Calculated properties

Task: estimate the SevenNet-0 (machine-learned potential) result for Ru2Co3Al5 (space group P-6m2) (remark: without LO-TO splitting).
Answer: ω_max(Γ) 386 cm⁻¹

Task: estimate the SevenNet-0 (machine-learned potential) result for tetragonal ScTaN2F2 (space group P-4m2) (on the lattice of YTaN2F2) (remark: without LO-TO splitting).
Answer: ω_max(Γ) 585 cm⁻¹

Task: estimate the MACE-MPA-0 (machine-learned potential) result for RbK2Mn2F7 (space group I4/mmm) (remark: not the ground state; without LO-TO splitting).
Answer: ω_max(Γ) 381 cm⁻¹

Q: What does PBEsol give for NiAs-type aluminum monophosphide (space group P6_3/mmc) (-0.5% biaxial strain in the (0001) plane) (remark: without LO-TO splitting)?
A: The ω_max(Γ) is 425 cm⁻¹.

Task: estimate the PBE result for orthorhombic magnesium antimonate (space group Cmmm) (remark: without LO-TO splitting).
Answer: ω_max(Γ) 749 cm⁻¹

Task: estimate the GFN1-xTB (tight binding) result for orthorhombic tantalum tungsten sulfide (TaW3S8) (space group Pmm2) (remark: without LO-TO splitting).
Answer: ω_max(Γ) 447 cm⁻¹

Task: estimate the PBEsol result for tetragonal lanthanum carbide (+1.6% uniaxial strain along [001]) (remark: without LO-TO splitting).
Answer: ω_max(Γ) 1638 cm⁻¹

Task: estimate the RPBE result for zinc-blende gallium bismide (-2% biaxial strain in the (110) plane) (remark: without LO-TO splitting).
Answer: ω_max(Γ) 179 cm⁻¹

Q: What does PET-OMat-S (machine-learned potential) give for trigonal tin(IV) oxide (space group P3_221) (on the lattice of TiO2) (remark: without LO-TO splitting)?
A: The ω_max(Γ) is 772 cm⁻¹.
When unstrained SnO2 (rutile, P42/mnm) is measured, the highest zone-centre phonon is 779.5 cm⁻¹ (powder, 80 K, Raman spectroscopy).

Task: estimate the PET-OMat-S (machine-learned potential) result for cubic tin carbide (Sn7C) (space group P-43m) (-4.5% biaxial strain in the (001) plane, other dimensions held) (remark: without LO-TO splitting).
Answer: ω_max(Γ) 461 cm⁻¹

Task: estimate the PBE+D3(BJ) result for hexagonal ordered GaTe0.5Se0.5 (space group P6_3mc) (-3% biaxial strain in the (0001) plane) (remark: without LO-TO splitting).
Answer: ω_max(Γ) 300 cm⁻¹

Q: What does optB88-vdW give for trigonal yttrium scandium aluminum nitride (YScAlN3) (space group P3m1) (remark: without LO-TO splitting)?
A: The ω_max(Γ) is 662 cm⁻¹.

Q: What does rigid-ion Morse (force field) give for orthorhombic barium zirconium tin oxide (Ba3ZrSn2O9) (space group Cmmm) (remark: without LO-TO splitting)?
A: The ω_max(Γ) is 855 cm⁻¹.

Task: estimate the MACE-MPA-0 (machine-learned potential) result for trigonal Cu3Bi2PS6 (space group P-3m1) (remark: without LO-TO splitting).
Answer: ω_max(Γ) 322 cm⁻¹

Task: estimate the EAM (force field) result for hcp zirconium (remark: without LO-TO splitting).
Answer: ω_max(Γ) 181 cm⁻¹

Task: estimate the PBE result for rock-salt titanium(III) nitride (remark: without LO-TO splitting).
Answer: ω_max(Γ) 502 cm⁻¹

Task: estimate the SevenNet-0 (machine-learned potential) result for orthorhombic barium strontium zirconium oxide (BaSrZr2O6) (space group Amm2) (remark: without LO-TO splitting).
Answer: ω_max(Γ) 737 cm⁻¹

Task: estimate the PET-OMat-S (machine-learned potential) result for cubic Ti-Os compound TiOs (space group Pm-3m) (on the lattice of HfOs) (remark: without LO-TO splitting).
Answer: ω_max(Γ) 131 cm⁻¹

Task: estimate the PBE result for a sheet of TaSe2 (remark: without LO-TO splitting).
Answer: ω_max(Γ) 252 cm⁻¹

Q: What does PBE give for BaGaGeH (space group P3m1) (remark: without LO-TO splitting)?
A: The ω_max(Γ) is 1094 cm⁻¹.

Task: estimate the PET-OMat-S (machine-learned potential) result for tetragonal Ni-Ag compound NiAg3 (space group P4/mmm) (remark: without LO-TO splitting).
Answer: ω_max(Γ) 204 cm⁻¹

Q: What does PBE give for MgCd2Zn2S5 (space group R3m) (at 2 GPa) (remark: without LO-TO splitting)?
A: The ω_max(Γ) is 387 cm⁻¹.

Q: What does r2SCAN give for cubic rubidium chloride (space group Fm-3m) (on the lattice of CsCl) (remark: without LO-TO splitting)?
A: The ω_max(Γ) is 72 cm⁻¹.
Experiment gives unstrained RbCl (NaCl structure, Fm-3m) a zone-centre TO phonon of 124 cm⁻¹ (80 K, inelastic neutron scattering).

Q: What does PET-MAD-S 1.6 (machine-learned potential) give for Ga3AlAs2Bi2 (space group P3m1) (remark: without LO-TO splitting)?
A: The ω_max(Γ) is 312 cm⁻¹.